First-principles data

The (1 1 0) surface plane of Cr2 N2 Nb1 W1 in P4mm, no. 99 (6.4 Å thick film) was studied in DFT-PBE (remark: doubtful), where its work function equals 3.97 eV.
Within DFT-PBE, the (0001) surface plane of Hg3 Li1 in P63/mmc, no. 194 (12.0 Å thick film) is found to have a work function of 3.85 eV.
Within DFT (LDA), a sheet of NbSTe in R3m (2 layers) (remark: doubtful) is found to have a work function of 5.45 eV.
The (1 1 0) surface plane of Ge1 Si1 Ti1 in F222, no. 22 (6.3 Å thick film) was studied in DFT-PBEsol, where its work function equals 4.70 eV.
Within optB88-vdW, the (11-20) surface plane of Cd1 Sb2 Sn1 in P3m1, no. 156 (6.9 Å thick film) is found to have a work function of 4.77 eV.
Within DFT-HSE06, the (10-11) surface plane of C4 Si1 in R-3m, no. 166 (9.5 Å thick film) is found to have a work function of 5.11 eV.
Within DFT-PBEsol, the (1 1 0) surface plane of potassium metal in Im-3m, no. 229 (18.7 Å thick film) is found to have a work function of 2.41 eV. Measurements on it find a work function of 2.39 eV (single crystal, (110) face).
Within PBE+D3(BJ), a sheet of ScVTe10 in Amm2 (1 layer) (remark: doubtful) is found to have a work function of 4.81 eV.
Within DFT-PBEsol, the (11-20) surface of ThAl2 in P6/mmm (4.4 Å film) is found to have a work function of 4.09 eV.
The (0 1 0) surface plane of ordered Hf0.5Zr0.5N in C2/m, no. 12 (6.4 Å thick film) was studied in DFT-PBE, where its work function equals 3.81 eV.
The (0 1 0) surface plane of B2 Fe1 Ni1 in Pmc21, no. 26 (3.9 Å thick film) was studied in DFT-PBE (remark: doubtful), where its work function equals 5.24 eV.
The (1 1 0) surface plane of Ni2 Ti1 W1 in P4/mmm, no. 123 (7.5 Å thick film) was studied in DFT-PBE, where its work function equals 3.56 eV.
The (0 1 0) surface plane of orthorhombic nickel monogermanide (5.2 Å thick film) was studied in DFT-PBEsol, where its work function equals 4.58 eV.
The (1 0 0) surface plane of Al4 Cu1 Ru1 in P4/nmm, no. 129 (8.3 Å thick film) was studied in PBE+rVV10L, where its work function equals 4.21 eV.
Within rVV10, an ultrathin sheet of carbon in Fmmm, no. 69 (2-layer) is found to have a work function of 4.27 eV. Experimentally, C (graphene monolayer, P63/mmc) has a work function of 4.4 eV (monolayer, UPS).
A (100) film of Ta6C5Si (about 10 Å thick ({110} on the underlying cubic axes), with Mo for the outermost Ta) was studied in DFT-PBEsol, where its work function equals 4.42 eV.
The (10-10) surface plane of C2 Nb1 Si1 in P63mc, no. 186 (11.0 Å thick film) was studied in DFT (LDA), where its work function equals 4.45 eV.
Within DFT (LDA), a (100) slab of B2 Ta3 (approx. thickness 9 Å, Mo instead of the outermost Ta) is found to have a work function of 4.37 eV.
Within DFT (LDA), the (11-20) surface plane of C1 Hf1 Mo1 N1 in P3m1, no. 156 (5.9 Å thick film) is found to have a work function of 3.82 eV.
A neutral tellurium-on-lead antisite defect (Te(Pb)) in a sheet of C1 Pb1 Si1 Te1 (36-atom supercell) was studied in DFT-PBE (remark: doubtful), where its work function equals 3.39 eV.
Within rev-vdW-DF2, the (0001) surface plane of Pb1 Tl3 in P63/mmc, no. 194 (11.2 Å thick film) is found to have a work function of 3.95 eV.
Within DFT (LDA), the (0 1 0) surface plane of CrB-type zirconium monosilicide (9.9 Å thick film) is found to have a work function of 3.13 eV.
The (11-20) surface plane of C2 Ta1 Ti1 in R-3m, no. 166 (6.2 Å thick film) was studied in DFT-PBE, where its work function equals 4.09 eV.
Within DFT-PBE, the (0 0 1) surface plane of B1 In2 in Pnnm, no. 58 (7.6 Å thick film) is found to have a work function of 3.92 eV.